Calculated properties

Task: estimate the PBEsol result for Mg5ZnS6 (C2/m).
Answer: me* 0.38 mₑ

Task: estimate the WC result for ordered AlAs0.5Sb0.5 (P-4m2).
Answer: B0 62 GPa

Q: What does SevenNet-l3i5+D3(BJ) (machine-learned potential) give for Hf2N2O (P-1)?
A: The energy relative to the P2/c ordering is -0.175 meV atom⁻¹.

Q: What does PET-OMAD-S (machine-learned potential) give for zirconium tantalum carbide (ZrTaC2) (P4/mmm) (sheared by +4.5% between the [001] and [110] axes)?
A: The strain energy is 9.743 meV atom⁻¹ and the shear stress is 6.282 GPa.

Q: What does PBEsol give for Ti4CN3 (C2/m)?
A: The unit-cell edge length a is 9.919 Å, the lattice constant b is 2.987 Å, the c lattice constant is 5.173 Å, the mass density is 5.400 g/cm³, the mean nearest-neighbour distance is 2.105 Å and the conventional unit cell angle β is 100.0 °.

Task: estimate the LDA result for MoVS2Se2 (P-6m2).
Answer: magnetic moment 0.0 μB per atom

Q: What does PET-OMAD-S (machine-learned potential) give for a freestanding sheet of rhenium molybdenum sulfide (ReMoS4) (in-plane uniaxial ε = +0.8%, ⊥ shortest lattice translation)?
A: The strain energy is 0.479 meV atom⁻¹ and the σ2D (uniaxial, tensile positive) is 0.743 N/m.

Q: What does PBEsol give for L21 AuAgZn2 (remark: without LO-TO splitting)?
A: The highest phonon wavenumber at q = 0 (without LO–TO splitting) is 156 cm⁻¹.

Q: What does MACE-MPA-0 (machine-learned potential) give for zircon-type ScPO4 (I41/amd) (-1% biaxial strain in the (001) plane)?
A: The strain energy is 1.374 meV atom⁻¹ and the average in-plane normal stress (+ tensile, − compressive) is -2.060 GPa.

Q: What does rigid-ion Morse (force field) give for Sr2TiSnO6 (Fm-3m)?
A: The average volume per atom is 13 Å³/atom.

Task: estimate the SevenNet-0+D3(BJ) (machine-learned potential) result for magnesium oxide (MgO) (F-43m).
Answer: isotropic shear modulus μ (Hill approximation) 46.71 GPa, polycrystalline Young's modulus (Hill) 124.5 GPa, stiffness matrix element C11 153.3 GPa, stiffness matrix element C12 109.3 GPa and stiffness matrix element C44 76.88 GPa
In the lab, MgO (Fm-3m) shows a shear modulus of 131 GPa and a Young's modulus of 310 GPa (at room temperature, on a single crystal).

Q: What does PBEsol give for Cd2Al3GaS8 (C2) (+3% biaxial strain in the (010) plane)?
A: The me* is 0.24 mₑ.

Task: estimate the PW91 result for scandium lead carbide (Sc3PbC) (Pm-3m) ((001) biaxial strain, ε = +1.5%).
Answer: average volume per atom 19 Å³/atom

Q: What does PBEsol give for GePbCSn (P3m1)?
A: The mass density is 7.755 g/cm³, the mean nearest-neighbour distance is 2.355 Å, the unit-cell edge length a is 3.459 Å, the c lattice constant is 8.481 Å and the average Pb-site bond length (first coordination sphere) is 2.372 Å.

Task: estimate the PET-OMat-S (machine-learned potential) result for PtCoO2 delafossite.
Answer: average volume per atom 10 Å³/atom

Q: What does rev-vdW-DF2 give for WMoSe2Te2 (P-6m2) (-1% uniaxial strain along [11-20])?
A: The strain energy is 1.132 meV atom⁻¹ and the axial stress under uniaxial loading (tensile positive) is -1.544 GPa.

Q: What does PBEsol give for Ba3HfTi2O9 (Amm2) (-1.2% uniaxial strain along [001])?
A: The average volume per atom is 13 Å³/atom.

Q: What does GFN1-xTB (tight binding) give for ordered Zr0.25Ti0.75O2 (P1) ((001) biaxial strain, ε = -1%) (remark: doubtful: it relaxed to a cell whose proportions differ from the given one's by over 8%)?
A: The harmonic average of the effective mass of holes over crystal directions is 1.379 mₑ, the strain energy is 0.447 meV atom⁻¹ and the average in-plane normal stress (+ tensile, − compressive) is -0.570 GPa.

Task: estimate the PET-MAD-S 1.6 (machine-learned potential) result for scandium niobium silicide (ScNbSi2) (Pmn2_1) ((010) biaxial strain, ε = +1.2%).
Answer: strain energy 4.014 meV atom⁻¹ and average in-plane normal stress (+ tensile, − compressive) 3.137 GPa

Q: What does PBE give for ScAlO3 (R3c)?
A: The average volume per atom is 10 Å³/atom.
In experiments on ScAlO3 (Pnma), the volume is 9.30 Å³/atom (293 K, diffraction).

Q: What does LDA give for titanium niobium oxide (TiNbO4) (P-4m2)?
A: The average volume per atom is 10 Å³/atom.

Task: estimate the MACE-MPA-0 (machine-learned potential) result for Sr2SnS4 (Ama2).
Answer: average volume per atom 28 Å³/atom
Experiment gives it a volume of 26.61 Å³/atom (diffraction).

Task: estimate the MACE-MPA-0 (machine-learned potential) result for Zr6NbN7 (R-3m).
Answer: stiffness matrix element C44 146.1 GPa, Poisson's ratio νH in the Hill approximation 0.301, isotropic aggregate VP 7.545 km s⁻¹, transverse acoustic velocity vT in polycrystalline form 4.028 km s⁻¹ and Debye temperature from elastic wave velocities 584.2 K

Q: What does PBE give for Hf9MoCr3Mn (P63/mmc)?
A: The magnetic moment is 0.1 μB per atom.